VHf2Se6 (space group C2/m, #12) by DFT-LDA => total magnetic moment per atom 0.12 μB per atom
InCr3O4Cl4 (space group Pmm2), sheet, 2 layers by r2SCANh => total magnetic moment per atom 0.75 μB per atom
L10 FePt (space group P4/mmm) by WC => total magnetic moment per atom 1.59 μB per atom [expt.: net moment = 1.7 μB/atom]
MnRbTe2 (100) surface (space group I-4m2, #119), 4.3 Å thick film by AM05 => total magnetic moment per atom 1.00 μB per atom
Co (space group Fm-3m) by vdW-DF-cx => total magnetic moment per atom 1.57 μB per atom [expt.: saturation moment per atom = 1.7 μB (close-packed cubic)]
MnMgK2F6 (110) surface (space group C2/m, #12), 9.3 Å thick film by DFT-LDA => total magnetic moment per atom 0.50 μB per atom
CoNi2Cu3 (space group Pmmm), (110) surface, 8.2 Å film by DFT (PBE) => total magnetic moment per atom 0.48 μB per atom
tetragonal FeTe by DFT-LDA => total magnetic moment per atom 1.04 μB per atom
Co3Ir (space group P-6m2, #187) by DFT (PBE) => total magnetic moment per atom 1.32 μB per atom
NiFeB2 (110) surface (space group Amm2, #38), 4.1 Å thick film by DFT (PBEsol) (remark: doubtful) => total magnetic moment per atom 0.20 μB per atom
CoNiCu (space group P3m1), (11-20) surface, 6.3 Å film by DFT (PBE) => total magnetic moment per atom 0.81 μB per atom
hexagonal Gd2O3 (0001) surface, 17.9 Å thick film by DFT (PBE) => total magnetic moment per atom 2.80 μB per atom